In the lab, GaP (F-43m) shows a smallest direct gap of 2.8 eV (zincblende, Γ15v to Γ1c). With GW (G₀W₀@PBE), we obtain for GaP a calculated lowest direct bandgap of 2.644 eV.
With HSE06@PBE, we obtain for Ga5InN6 [P3m1, no. 156] a calculated lowest direct bandgap of 1.931 eV.
With AM05, we obtain for Al2YLaO6 [I-42m, no. 121] (+2.4% axial strain in the [110] direction) a calculated lowest direct bandgap of 3.692 eV.
With GGA-PBE, we obtain for Al2LuLaO6 [I-42m, no. 121] (under 1.5 GPa) a calculated lowest direct bandgap of 3.881 eV.
With GGA-PBE, we obtain for Al2GaAs3 [P3m1, no. 156] (+1% (11-20) biaxial strain) a calculated lowest direct bandgap of 0.956 eV.
With HSE06@PBE, we obtain for Al3InN4 [Pm-3m] a calculated lowest direct bandgap of 4.729 eV.
With B3LYP+D3(BJ), we obtain for HfZrTi2O8 [Pmm2] a calculated lowest direct bandgap of 4.084 eV.
In the lab, ZnSe (P63mc) shows a band gap of 2.8 eV (wurtzite, 300 K, direct). With r²SCAN, we obtain for wurtzite ZnSe [P63mc] a calculated lowest direct bandgap of 2.131 eV.
In the lab, unstrained AgCl (Fm-3m) shows a smallest direct gap of 5.1 eV (roughly, at an unstated temperature, from the absorption edge). With GLLB-SC, we obtain for rock-salt AgCl [Fm-3m] (+1.6% uniaxial strain along [001]) a calculated lowest direct bandgap of 4.075 eV.
Calculations on GeZnO2 [Cmmm] with r²SCAN yield a calculated lowest direct bandgap of 1.054 eV.
Calculations on MgNaHBr2 [Pmmm, no. 47] (under 2 GPa) with GW (G₀W₀@PBE) yield a calculated lowest direct bandgap of 6.171 eV.
In experiments on SnO2 (P42/mnm), the band gap is 3.6 eV (300 K, optical). With HSE06@PBE, we obtain for SnO2 [P3121, no. 152] a calculated lowest direct bandgap of 3.446 eV.
With GGA-PBEsol, we obtain for Bi3SbSe3Te3 [Cm, no. 8] (+2% (001) biaxial strain) (remark: doubtful: the gap is so narrow that the bands may be crossed or inverted) a calculated lowest direct bandgap of 0.080 eV.
With HSE06@PBE, we obtain for CsO3Cl [Pmn21, no. 31] (+4.5% (100) biaxial strain) a calculated lowest direct bandgap of 7.111 eV.
Calculations on GaAlN2 [Cm] (+1% biaxial strain in the (100) plane) with GGA-PBEsol yield a calculated lowest direct bandgap of 2.815 eV.
With HSE06@PBE, we obtain for AlLaCaO4 [I4mm, no. 107] a calculated lowest direct bandgap of 5.317 eV.
Calculations on Ge3N4 [I-43d, no. 220] with HSE06@PBE yield a calculated lowest direct bandgap of 3.032 eV.
With GGA-PBE, we obtain for NbPb2LaO6 [Amm2, no. 38] a calculated lowest direct bandgap of 2.939 eV.
Experiment gives unstrained Cu2O (Pn-3m) a band gap of 2.17 eV (0 K). With HSEsol, we obtain for cuprite Cu2O (+2.4% (111) biaxial strain) a calculated lowest direct bandgap of 1.978 eV.
Experiment gives ZnTe (P63mc) a band gap of 2.3 eV (nanostructure, micro-photoluminescence of single nanowires at room temperature). With HSE06@PBE, we obtain for wurtzite ZnTe [P63mc] a calculated lowest direct bandgap of 2.245 eV.
With GGA-PBEsol, we obtain for HfSi2N4 [Imma, no. 74] (constrained to the GeSi2N4 lattice) a calculated lowest direct bandgap of 0.448 eV.
Calculations on ZnYbS2 [R-3m, no. 166] (under 8 GPa) with GGA-PBE (remark: 4f levels left out) yield a calculated lowest direct bandgap of 2.941 eV.
Calculations on a sheet of Pb2SSe with HSE yield a calculated lowest direct bandgap of 1.851 eV.
Calculations on GaInS2 [P-6m2, no. 187] (-1.5% axial strain in the [1-100] direction) with HSE06@PBE yield a calculated lowest direct bandgap of 1.916 eV.